| Compound | Space group | Case | Theory | Remark | Result | lab value |
|---|---|---|---|---|---|---|
| FeCoAl | P3m1, No. 156 | - | PBEsol | - | density of states within about 0.2 eV of the Fermi level 0.636 states/eV per atom; spin polarisation near the Fermi level 4.17 %; largest spin moment on one atom 2.470 μB; magnetocrystalline anisotropy (positive for an easy axis) 0.030 meV/atom; magnetocrystalline anisotropy per volume (positive for an easy axis) 0.433 MJ/m³; orbital moment of the most magnetic element 0.021 μB | - |
| WPd4 | I4/m, No. 87 | - | r2SCAN | - | density of states within about 0.2 eV of the Fermi level 0.691 states/eV per atom | - |
| AgCu2GaTe4 | I-42m, No. 121 | +2% biaxial strain parallel to (001), zero out-of-plane strain | PBEsol | - | density of states within about 0.2 eV of the Fermi level 0.606 states/eV per atom; energy relative to the unstrained cell 7.658 meV/atom; mean in-plane stress, positive in tension 2.255 GPa | - |
| W2ZnC | R-3m | - | vdW-DF | - | density of states within about 0.2 eV of the Fermi level 0.516 states/eV per atom; mean Fermi velocity 3.859 10⁵ m/s | - |
| VPtSe3Te | Cm, No. 8 | - | rev-vdW-DF2 | - | density of states within about 0.2 eV of the Fermi level 0.490 states/eV per atom; spin polarisation near the Fermi level 51.43 %; largest spin moment on one atom 0.975 μB | - |
| La2FeZnO6 | R-3, No. 148 | - | MGGAC | - | density of states within about 0.2 eV of the Fermi level 0.142 states/eV per atom; spin polarisation near the Fermi level 100 %; largest spin moment on one atom 3.640 μB | - |
| Nb2Ru7Co | P3m1, No. 156 | - | HSEsol | - | density of states within about 0.2 eV of the Fermi level 0.619 states/eV per atom; spin polarisation near the Fermi level -2.13 %; largest spin moment on one atom 2.146 μB | - |
| SbS | F-43m, No. 216 | - | HSE06+D3(BJ) | - | density of states within about 0.2 eV of the Fermi level 0.605 states/eV per atom; mean Fermi velocity 7.315 10⁵ m/s | - |
| TaTi2Se6 | C2/m, No. 12 | in the TaSn2Se6 lattice | HSE06+D3(BJ) | - | density of states within about 0.2 eV of the Fermi level 0.204 states/eV per atom; spin polarisation near the Fermi level 70.93 %; largest spin moment on one atom 0.395 μB | - |
| InGa2 | I4/mmm, No. 139 | +2% [100] uniaxial strain | r2SCAN | doubtful: the k-mesh, or the interpolation on it, may be too coarse | density of states within about 0.2 eV of the Fermi level 0.360 states/eV per atom; mean Fermi velocity 12.44 10⁵ m/s; energy relative to the unstrained cell 1.742 meV/atom; uniaxial stress, positive in tension 0.853 GPa | - |
| CoPt | P-3m1, No. 164 | (0001)-plane biaxial strain: +0.5% | MS0 | - | density of states within about 0.2 eV of the Fermi level 0.606 states/eV per atom; mean Fermi velocity 5.483 10⁵ m/s; spin polarisation near the Fermi level -40.53 %; largest spin moment on one atom 2.085 μB | CoPt (P4/mmm): ordered moment = 1.7 μB (for Co, on a powder) |
| TaGe | F-43m, No. 216 | - | r2SCAN | - | density of states within about 0.2 eV of the Fermi level 0.693 states/eV per atom; mean Fermi velocity 4.334 10⁵ m/s; energy relative to the P213 structure 1286 meV/atom | - |
| Y2Ga2Sn2N | I4/mmm | - | r2SCAN | - | density of states within about 0.2 eV of the Fermi level 0.311 states/eV per atom | - |
| PbHg2Te3 | P-3m1, No. 164 | 1 GPa | TM | - | density of states within about 0.2 eV of the Fermi level 0.300 states/eV per atom | - |
| A15 Zr3Au | - | - | PBEsol | - | density of states within about 0.2 eV of the Fermi level 1.071 states/eV per atom | - |
| CaAu2Sn7 | I4/mmm, No. 139 | under uniaxial strain of +2.25% in the [001] direction, other dimensions fixed | HSE06 | - | density of states within about 0.2 eV of the Fermi level 0.397 states/eV per atom | - |